Compound, Space group, Case, Theory, Remark, Result, experiment
B1 C1 Co1 La1, P4/nmm, "(100) face, 9.3 Å thin film", PBEsol, -, surface energy σ 1.6 J/m², -
Fe2 Ir2 Pt3 Rh2, Cm, -, HSE06, not the ground state, D(E) averaged from about 0.4 eV below to about 0.4 eV above EF 0.604 states/eV per atom; spin polarization P close to the Fermi level -8.58 %; maximum site-projected spin moment 3.679 Bohr magnetons, -
Au2 Bi1 Cu2 Sn3, P3m1, -, AM05, -, D(E) averaged from about 0.4 eV below to about 0.4 eV above EF 0.410 states/eV per atom, -
Na2AgSbCl6, R3, "neutral Na vacancy (site 1 of 2), 40-atom cell, from the pure elements", optB88-vdW, doubtful: it includes the strain energy of another functional's geometry, defect formation enthalpy ΔHf 3.8 eV, -
NaN3, R-3m, "P substituting for N (4-fold site), 1 in 39", r²SCAN, -, lattice constant a 3.660 Å; length of lattice vector c 15.33 Å; avg. dopant–NN distance 1.574 Å; change in average atomic volume 3.284 %, -
In8P6AsSb, Amm2, "neutral In vacancy (next to 1 As, 2 P and 1 Sb), 32-atom cell", MS0, doubtful, net magnetic moment of the simulation cell (spin only) 0.478 Bohr magnetons; maximum site-projected spin moment 0.056 Bohr magnetons, -
Bi3 In1 Te6, Cmc2_1, "(010) face, 7.6 Å thin film", HISS, -, ionization potential 5.8 eV, -
scheelite CaWO4, -, "Mg incorporated on the Ca sublattice (Mg_Ca), x_Mg = 25%", HSE06, -, calculated widest DOS gap near the Fermi level EF 5.537 eV; calculated electronic gap between occupied and empty levels 5.537 eV, -
Ag2 Ge1 Mg1 S4, I-4, -, HSE06, -, calculated minimum direct energy gap 2.453 eV, -
Pd4 Si4 Sr1, I4/m, -, PET-OMat-S (machine-learned potential), -, frequency of the lowest Γ-point optical mode (negative values denote imaginary frequencies) -46.15 1/cm, -
N2 Ti1 Zr2, C2/m, "neutral Ti-on-Zr antisite defect (Ti_Zr) (4-fold site), simulation box of 30 atoms", HISS, -, D(E) averaged from about 0.4 eV below to about 0.4 eV above EF 0.288 states/eV per atom, -
ScCuOS, R-3m, "(11-20) surface, 7.2 Å film", r2SCAN+rVV10, -, ionization potential 5.0 eV, -
W2Ir3Co3, P-6m2, -, PBEsol+DMFT, -, largest paramagnetic-state d-shell local moment at long times 0.313 Bohr magnetons; maximum instantaneous local moment of a d shell 1.491 Bohr magnetons, -
Cd3Hg2Te5, Imm2, "(100) surface, 4.6 Å film", PBEsol+D3, doubtful: it includes the strain energy of another functional's geometry, surface energy σ 0.4 J/m², -
MgCd5S2Se4, Cm, -, HSE06, -, volume 27 Å3/atom, -
In1 Pt1 Th1, P-62m, "neutral Th-on-In antisite defect (Th_In), pure-element reservoirs, 27-atom supercell", HSE06, doubtful: it includes the strain energy of another functional's geometry, defect formation enthalpy ΔHf 1.6 eV, -
Au1 Pd2 Sn4, R-3m, "neutral Sn-on-Au antisite defect (Sn_Au), simulation box of 28 atoms", r²SCAN, -, average outward displacement of the defect's nearest neighbors 0.081 Å; largest displacement of a host atom 0.131 Å, -
Zr4GaC2P, P-6m2, -, revTPSS, -, D(E) averaged from about 0.4 eV below to about 0.4 eV above EF 0.419 states/eV per atom, -
HfZrNb2N4, P-6m2, "B substituting for N (next to 3 Nb and 3 Zr), 1 in 16", BEEF-vdW, -, D(E) averaged from about 0.4 eV below to about 0.4 eV above EF 0.383 states/eV per atom, -
As3 Cd2 K1 Zn2, R-3m, "(11-20) face, 10.5 Å thin film", r2SCAN+SOC, doubtful: it includes the strain energy of another functional's geometry, surface energy σ 0.5 J/m², -
As1 B5 P2 Sb2, Imm2, -, HSE06, -, calculated minimum direct energy gap 1.158 eV; orientationally averaged effective hole mass (harmonic average) 0.242 mₑ, -
Cu8 Sc1 Sn3, P3m1, "neutral Sn-on-Cu antisite defect (Sn_Cu) (site 2 of 4), simulation box of 36 atoms", HISS, -, D(E) averaged from about 0.4 eV below to about 0.4 eV above EF 0.268 states/eV per atom, -
zinc-blende BP, -, -, HSE06, -, calculated minimum direct energy gap 4.360 eV, "BP (F-43m): smallest direct gap = 4.25 eV (film, photo- and electroreflectance)"
Hf6RuGa2, P-62m, "neutral Ga vacancy, 27-atom cell, from the pure elements", PBEsol, -, defect formation enthalpy ΔHf 3.3 eV, -